First-principles data

formula  space group  experiment  functional  result
TlNaF₄  I4₁/amd  -  optB86b-vdW  net spin moment 0.00 μB/atom
Ti₂Lu₂O₅Se₂  P3m1  -  r2SCAN  atomic volume 15.9 Å^3/atom
silver subfluoride (Ag₂F)  P-3m1  density = 8.57 g/cm³  r2SCAN  ρ 8.77 g/cc; decomposition energy ΔE_d (compound minus competing phases) -60 meV atom⁻¹; E_coh per atom 3.05 eV atom⁻¹; electronic DOS g(E_F) 0.11 per eV per atom
EuB2OF6  P1  -  r²SCAN+U, with Eu²⁺ and U = 5 eV  bottom of the unoccupied 4f states (r2SCAN+U) 13.5 eV; highest filled 4f level in r2SCAN+U 2.6 eV
Pd₄La₇As₆  P-3m1  -  the learned potential PET-MAD, at its own relaxed structure and not DFT's  V (MLIP-relaxed) 25.65 Å^3/atom; formation energy of the structure optimised solely with a machine-learnt potential -1.452 eV atom⁻¹; energy above the convex hull after relaxation with a machine-learned potential alone 66 meV atom⁻¹
BaPd2Cu3  P6/mmm  -  r2SCAN  atomic volume 17.7 Å^3/atom
barium cobalt arsenate  R-3  volume = 13.08 Å³/atom (293 K, diffraction)  r²SCAN+U  atomic volume 13.1 Å^3/atom
Fr2NaAcCl6  Fm-3m  -  HSE06  calculated electronic band gap 6.13 eV
Cr2O3F  Pmc21  -  PBE+U  largest atom-resolved magnetic moment 2.30 μ_B; μ_0M_s 0.87 T; unsigned degree of spin polarisation at E_F 100 %; magnetic energy difference ΔE = E_other − E_FM (lowest-energy other order) 23 meV per magnetic atom
Ge₃Te₂Se  Cm  -  HSE06  calculated lowest direct bandgap 0.94 eV
Sn₂GaCsS₆  P1  -  HSE06  calculated lowest direct bandgap 3.15 eV
Ir₂NpSi₂  I4/mmm  -  PBE  net spin moment 0.00 μB/atom